First-principles data

phonons at Γ and the response to a field (r²SCAN+rVV10) predicts that Cu$_{2}$In$_{2}$Te$_{3}$S (C2, monoclinic) has a static relative permittivity supplied to AMSET of 14.0 and an effective phonon energy for polar optical scattering of 23 meV. r²SCAN+rVV10 gives the (11$\bar{2}$4) surface plane of Ba-Pt compound BaPt (P6$_{3}$/mmc, hexagonal) a work function φ of 2.53 eV. r²SCAN predicts that the Ti-Ag-In compound Ti$_{4}$AgIn (Cmmm, orthorhombic) has a bulk modulus B$_{0}$ of 109 GPa. r²SCAN with independent particles and HSE06's gap, at 589 nm predicts that the lead titanium oxide Pb$_{2}$Ti$_{3}$O$_{8}$ (C2/m, monoclinic) has a birefringence Δn at 589 nm for a photon energy below the direct gap of 0.119 and a real part of the refractive index at 589 nm (provided the direct gap exceeds the photon energy) of 2.34. Experiment gives MgScAlO4 (R-3m) a thermal conductivity of 4.2 W/(m K) (295 K, laser flash). HSE06 predicts that the magnesium scandium aluminum oxide MgScAlO$_{4}$ (R3m, rhombohedral) (temperature: 300) has a lattice thermal conductivity along the c axis at 300 K (BTE, HSE06) of 19.39 W/m-K. a fit to the RPA's screening (on r²SCAN's bands) predicts that PrLuO$_{3}$ perovskite has an inverse screening length μ of 1.41 Å⁻¹. r²SCAN predicts that Mg3RhSn (Cmcm) has a ρ of 5.04 g/cm^3, an E$_{compound}$ − E$_{competing}$ phases of 3 meV/atom, a cohesive energy of 3.15 eV atom⁻¹ and a density of states at the Fermi level of 0.40 per eV per atom. r²SCAN+rVV10 predicts that Nb$_{3}$SBr$_{4}$Cl$_{3}$ (P3m1, trigonal) has a shear modulus of 21 GPa and an E-modulus of 51 GPa. HSEsol predicts that the strontium titanium oxide Sr$_{2}$Ti$_{3}$O$_{8}$ (C2/m, monoclinic) has a computed direct band gap of 4.73 eV, a computed fundamental gap including spin–orbit effects of 4.56 eV, a ρ of 4.42 g/cm^3 and an E$_{compound}$ − E$_{competing}$ phases of 44 meV/atom. HSE06 predicts that pyrite-type CdS$_{2}$ has a computed VBM–CBM gap of 2.19 eV. When MgO (Fm-3m) is measured, the thermal conductivity is 34.3 W/(m K) (298 K). r²SCAN+rVV10 predicts that magnesia (Fm$\bar{3}$m, cubic) (temperature: 300) has a lattice thermal conductivity along the c axis at 300 K (BTE, r2SCAN) of 62.68 W/m-K and a Δκ$_{L}$/κ$_{L}$ from natural to isotopically pure composition (r2SCAN+vdW, 300 K) of 15.4 %. r²SCAN gives the yttrium copper silicide YCu$_{2}$Si$_{2}$ (I4/mmm, tetragonal) a width of the hyperbolic energy window of 0.00 eV, a C* of 5, a CIE L* of 75, an a* (CIE 1976 L*a*b*) of 5, a b* of 0.0 and a smallest principal plasma frequency ħω_p of 4.97 eV. r²SCAN predicts that lanthanum indate (P6$_{3}$cm, hexagonal) has a computed VBM–CBM gap of 2.71 eV. HSE06 gives the indium gallium nitride InGaN$_{2}$ (I$\bar{4}$2d, tetragonal) a density of states effective mass of holes calculated with the HSE06 hybrid functional of 1.46 m_0, a valence-band N$_{v}$*K* at the HSE06 level of 1.9, a hole mass m$_{h}$ along the lowest-mass direction with the HSE06 hybrid functional of 0.84 m_0, a HSE06 hole effective mass along the heaviest direction of 1.01 m_0, a minimum same-k energy spacing between the topmost valence band and the next near the valence band maximum in HSE06 of 0.01 eV and an assured hole complexity factor calculated with the HSE06 hybrid functional of 1.9. HSE06 gives Pr$_{3}$O$_{4}$Br (Cmcm, orthorhombic) (remark: 4f levels left out) a computed direct band gap of 5.24 eV. r²SCAN gives the tungsten iron silicide W$_{2}$Fe$_{3}$Si (P6$_{3}$/mmc, hexagonal) a largest atom-resolved magnetic moment of 2.45 μB, a saturation magnetic polarisation J$_{s}$ of 1.13 T, an absolute DOS spin polarization at E$_{F}$ of 11 % and an energy change from FM to the most stable non-FM ordering of 16 meV per magnetic atom. In the lab, PbCu2SiS4 (α, trigonal) shows a density of 5.0664 g/cm³ (calculated from X-ray cell). HSE06+D3 gives PbCu$_{2}$SiS$_{4}$ (P3$_{2}$21, trigonal) a computed direct band gap of 2.47 eV, a ρ of 5.29 g/cm^3 and an E$_{compound}$ − E$_{competing}$ phases of -4 meV/atom. r²SCAN predicts that a (10$\bar{1}$1)-oriented kappa-phase Zr$_{9}$Mo$_{4}$B surface has a surface energy γ of 2.15 J m-2. As measured, Sr4(CN2)N2 (Pnma) has a volume of 18.72 Å³/atom (150 K, diffraction). r²SCAN predicts that Sr$_{4}$(CN$_{2}$)N$_{2}$ (Pnma, orthorhombic) has a V/N of 18.8 Å³ per atom. Boltzmann equation in r²SCAN, with Si's mass set to 72.6 gives orthorhombic inverse perovskite Sr$_{3}$SiO (temperature: 300, mass of: Si, mass: 72.6) a coherence fraction κ$_{C}$/(κ$_{P}$ + κ$_{C}$) at 300 K from r2SCAN BTE calculations with one element's mass modified of 15.78 %, a r2SCAN BTE 4ph share of heat-carrying phonon scattering at T = 300 K with mass substitution on one element of 11.4 %, a mean free path Λ$_{50}$ at which the normalized cumulative κ$_{lat}$ reaches 0.5 (r²SCAN BTE, one element's mass modified, T = 300 K) of 7.5 nm, an a-axis lattice thermal conductivity κ$_{lat}$ at 300 K with mass substitution on one element (r2SCAN, phonon BTE) of 1.86 W/m-K, a κ$_{l}$,b (300 K, BTE, r2SCAN, mass substitution on one element) of 2.01 W/m-K and a phonon thermal conductivity in the c direction at 300 K from the BTE with r2SCAN force constants and one element assigned a different mass of 2.06 W/m-K. r²SCAN predicts that the potassium cobalt oxide KCoO$_{2}$ (P4/nmm, tetragonal) has a bulk modulus B$_{0}$ of 75 GPa. r²SCAN+rVV10 predicts that the (001) surface plane of mercury zinc telluride HgZnTe$_{2}$ (P$\bar{4}$m2, tetragonal) has a surface energy γ of 0.31 J m-2. r²SCAN, for the best-conducting or the mean polarisation gives bcc tantalum metal (remark: above a zero of ε1 at 2.15 eV that is too damped to count) a lowest plasmon energy for the most conductive or the average polarisation of 21.90 eV. Experimentally, Zn4V2O9 (P21) has a volume of 12.17 Å³/atom (diffraction). r²SCAN+U gives the zinc vanadium oxide Zn$_{4}$V$_{2}$O$_{9}$ (P2$_{1}$, monoclinic) a V/N of 12.0 Å³ per atom.